crystal, space group, case, theory, remark, result, experimental value
ZrAgSn, I4/mmm, -, MACE-MPA-0 (machine-learned potential), -, elastic tensor component C44 29.80 GPa; Poisson's ratio (Hill) 0.331; longitudinal acoustic velocity (polycrystalline average) 4.398 km s⁻¹; S-wave velocity of the polycrystalline material 2.213 km s⁻¹; Debye temperature (elastic) 265.4 K, -
Mg5Pd4Fe, P4/mmm, -, HSE06, doubtful, "near-Fermi-level density of states (DOS, window half-width ≈ 0.2 eV) 0.262 states/eV per atom", -
cesium manganese chloride, Pm-3m, (001)-plane biaxial strain: +3%, PBEsol, -, mean atomic volume 26.1 A^3/atom, unstrained CsMnCl3 (R3m): volume 28.11 Å³/atom (diffraction)
lead metasilicate, Pmmn, in the PbCO3 lattice, HSE06, -, theoretical min. direct gap 4.782 eV; m_h* (harmonic average over directions) 0.997 m_e; median optical transition energy E_med 8.694 eV, -
WRuIr2O8, Cmm2, "+3% strain along the [100] axis, no transverse cell relaxation", PBEsol, -, theoretical bandgap energy 0.00 eV, -
AsS, C2/c, -, TASK, -, theoretical min. direct gap 2.761 eV, -
uranium diantimonide, Pnma, -, LDA, -, "near-Fermi-level density of states (DOS, window half-width ≈ 0.4 eV) 2.407 states/eV per atom; largest on-site spin moment 1.921 μ_B", USb2 (P4/nmm): ordered moment 1.88 μB (for U)
Mg2VTaN4, P2/m, -, BEEF-vdW, -, "near-Fermi-level density of states (DOS, window half-width ≈ 0.4 eV) 0.376 states/eV per atom; largest on-site spin moment 1.124 μ_B", -
dicalcium cuprate, Immm, at 20 gigapascals, HSE06, -, mean atomic volume 10.9 A^3/atom, Ca2CuO3 (Immm) at ambient pressure: volume 12.56 Å³/atom (diffraction)
LaY2Sc3O9, Cm, in the LaY2Lu3O9 lattice, HSE06, -, theoretical bandgap energy 4.73 eV, -
OsAl2B2, P4/mbm, -, PBEsol, -, elastic tensor component C33 411.7 GPa; elastic tensor component C44 75.66 GPa; Poisson's ratio (Hill) 0.267; longitudinal acoustic velocity (polycrystalline average) 6.939 km s⁻¹; S-wave velocity of the polycrystalline material 3.912 km s⁻¹; Debye temperature (elastic) 594.4 K, -
CGe11Si2, R3m, -, r²SCAN, -, mean atomic volume 20.9 A^3/atom, -
C5H5NO, P41212, -, DSH, -, theoretical min. direct gap 6.191 eV, -
NaCu2VS4, P-42m, -, PBEsol, doubtful, m_h* (harmonic average over directions) 0.787 m_e, -
Fr3RbCu4, Pmmm, (001)-plane biaxial strain: -0.5%, r²SCAN+rVV10+SOC, -, theoretical bandgap energy 0.00 eV, -
LiNi2, Fd-3m, -, PBEsol, -, volumetric mass density 5.816 g/cm^3; mean nearest-neighbour distance 2.458 Å; lattice parameter a 6.573 Å; Ni-site bond length averaged over the 6 nearest neighbours 2.324 Å, -
YSc3Sb3Te, Imma, -, PET-OMat-S (machine-learned potential), -, S-wave velocity of the polycrystalline material 2.411 km s⁻¹; Debye temperature (elastic) 267.2 K, -
Sr2PtCoSi2, P-4m2, (001)-plane biaxial strain: +0.8%, r²SCAN, -, lattice parameter a 3.981 Å; c-axis lattice parameter 9.078 Å; volumetric mass density 5.603 g/cm^3; mean nearest-neighbour distance 2.640 Å; d_min(Sr–first shell) 3.181 Å; distance from Sr to its farthest first-shell neighbor 3.408 Å, -
LuHfZr2N4, P2/m, -, PBEsol, -, heat of formation -1.94 eV per atom, -
In5P3As2, C2, -, GFN1-xTB (tight binding), -, wavenumber of the lowest-lying optical phonon at the Brillouin zone centre (negative if imaginary) 50.59 cm-1, -
HgZn4S2Te3, R3m, -, PET-OMAD-S (machine-learned potential), -, mean atomic volume 25.5 A^3/atom, -
Ti2InN, P63/mmc, "+1.6% biaxial strain in (10-10), no Poisson relaxation", PBEsol, -, "near-Fermi-level density of states (DOS, window half-width ≈ 0.2 eV) 0.589 states/eV per atom; strain energy 7.561 meV atom⁻¹; mean in-plane stress (negative in compression) 5.343 GPa", -
trigonal barium disilicide, -, -, r²SCAN, -, lattice parameter a 4.053 Å; c-axis lattice parameter 5.376 Å; volumetric mass density 4.201 g/cm^3; mean nearest-neighbour distance 2.730 Å; d_min(Si–first shell) 2.438 Å; distance from Si to its farthest first-shell neighbor 2.438 Å, "a = 4.047, c = 5.33 Å (high-pressure form, EuGe2 type, X-ray diffraction), density 4.26 g/cm³ (high-pressure form, EuGe2 type)"
Ag12Sn3Au, Fmm2, -, PET-MAD-S 1.6 (machine-learned potential), -, heat of formation 0.01 eV per atom, -